| crystal | symmetry | system | theory | remark | result | expt. |
|---|---|---|---|---|---|---|
| V<sub>3</sub>Ti<sub>5</sub>C<sub>2</sub>N<sub>2</sub>(010) slab | Cm, monoclinic | 10.2 Å thick film | SOGGA | - | DOS near E<sub>F</sub> (about ±0.2 eV) 0.733 states/eV per atom; spin polarization near the Fermi level 3.67 % | - |
| Al<sub>4</sub>Co<sub>8</sub>ScZr<sub>3</sub> | Pm-3m, cubic | - | DFT-PBEsol | - | DOS near E<sub>F</sub> (about ±0.4 eV) 0.631 states/eV per atom; spin polarization near the Fermi level 14.37 %; Hill shear modulus 66.26 GPa; isotropic Young's modulus in the Voigt–Reuss–Hill (VRH) scheme 174.8 GPa; C<sub>11</sub> 226.2 GPa; C<sub>12</sub> 128.6 GPa | - |
| K<sub>3</sub>RbC<sub>4</sub>O<sub>4</sub> | Amm2, orthorhombic | - | DFT-HSE06 | doubtful: the cell and its end members may not have kept one structure | mixing energy relative to KCO and RbCO in the I4/mmm structure 4.880 meV/atom | - |
| Sc5Ag4Al | P4/mmm | (110) surface, 4.8 Å film | DFT-r2SCAN | - | DOS near E<sub>F</sub> (about ±0.2 eV) 1.133 states/eV per atom | - |
| NiRhP | P31m, trigonal | substitutional S impurity at the P site (SP) (3-fold site), 1 out of 9 | rVV10 | doubtful: it includes the strain energy of another functional's geometry | energy of substitution 0.82 eV | - |
| MnGe<sub>4</sub>Se<sub>5</sub>(110) slab | I4, tetragonal | 12.3 Å thick film | DFT-HSE06 | - | ionization potential 4.69 eV | - |
| ThS<sub>2</sub> (thorium disulfide) | Fm-3m, cubic | (111)-oriented surface, 11.4 Å thick film | PBEsol+SOC | - | CBM depth below vacuum 3.63 eV | - |
| Ag<sub>2</sub>RhZr(100) slab | I4/mmm, tetragonal | 7.6 Å thick film | DFT-HSE06 | doubtful | work function Φ 4.09 eV | - |
| SrCO<sub>3</sub> (strontium carbonate) | Ama2, orthorhombic | - | DFT-r2SCAN | - | atomic volume 14.0 Å³/atom | SrCO3 (Pnma): volume 12.84 Å³/atom (diffraction) |
| MoTaB | - | (001) thin film, thickness: approx. 8 Å, indexing: ordered cell, substitution: Re for outermost Mo | DFT-HSE06 | - | DOS near E<sub>F</sub> (about ±0.2 eV) 0.451 states/eV per atom | - |
| Sr<sub>6</sub>SeTe<sub>5</sub>(010) slab | C2/m, monoclinic | 13.9 Å thick film | HSE12s | doubtful: it includes the strain energy of another functional's geometry | E<sub>surf</sub> 0.59 J m-2 | - |
| Al<sub>3</sub>InSb<sub>4</sub> | R3m, rhombohedral | - | DFT-HSE06 | - | calculated band gap 1.44 eV | - |
| LiNbO3-type zinc metagermanate | - | substitutional S impurity at the O site (SO), 1 out of 24 | DFT-HSE06 | - | a 5.067 Å; lattice parameter c 13.24 Å; mean dopant-site bond length (CN = 3) 2.192 Å; relative change in mean atomic volume 3.664 % | - |
| NbTi<sub>3</sub>Ge<sub>8</sub> | C222, orthorhombic | neutral Ge-on-Ti antisite (GeTi) (site 1 of 2), 24-atom cell, chemical potentials of the pure elements | DFT-PBEsol | - | formation energy E<sub>f</sub> 3.92 eV | - |
| CuHf<sub>4</sub>Si | P4/mcc, tetragonal | substitutional Zr impurity at the Hf site (ZrHf), 1 out of 16 | DFT-PBEsol | - | energy of substitution -0.05 eV | - |
| CaF<sub>2</sub> (calcium fluoride) | Fm-3m, cubic | (311)-oriented surface, 4.9 Å thick film | SG4 | - | ionization potential 6.44 eV | CaF2 (Fm-3m): ionisation energy 11.96 eV (printed as work function, counted from valence band top) |
| AuScBaTe<sub>3</sub> | P2<sub>1</sub>/m, monoclinic | - | PET-OMAD-S (machine-learned potential) | - | formation energy per atom -1.12 eV per atom | - |
| Ag<sub>4</sub>Mg<sub>2</sub>Ba | I4/mmm, tetragonal | neutral Ba vacancy defect (VBa), calculated in a cell of 28 atoms | DFT-r2SCAN | - | mean radial displacement of the defect's first coordination shell (positive outward) -0.077 Å; largest displacement of a host atom 0.217 Å | - |
| TiHf<sub>2</sub>N<sub>2</sub> | C2/m, monoclinic | - | DFT-PBEsol | - | DOS near E<sub>F</sub> (about ±0.4 eV) 0.447 states/eV per atom | - |
| Ca<sub>8</sub>PN<sub>4</sub>(001) slab | F-43m, cubic | 15.7 Å thick film | DFT-PBEsol | - | mean NN distance 2.403 Å; separation of the film's two opposite outermost atomic planes 13.46 Å; minimum atomic pair distance r<sub>min</sub> 2.335 Å | - |
| TiZrLa<sub>2</sub>Si<sub>2</sub> | P-4m2, tetragonal | - | PBEsol+DMFT | - | max. long-lived d moment (PM state) 0.391 μB; highest instantaneous on-site magnetic moment of the d electrons 1.654 μB; quasiparticle mass renormalization 1.118 | - |
| Al<sub>3</sub>In<sub>2</sub>RhY<sub>3</sub> | P31m, trigonal | substitutional Si impurity at the Al site (SiAl), 1 out of 9 | SG4 | - | energy of substitution -0.07 eV | - |
| NdCeMg<sub>4</sub>Si<sub>4</sub> | I4/mmm, tetragonal | - | SevenNet-0 (machine-learned potential) | - | bulk modulus B<sub>0</sub> 79 GPa | - |
| InAl5P3Sb3 | P3m1 | Zn substituting for In, 1 in 4 | r²SCAN+rVV10 | - | energy of substitution -0.47 eV | - |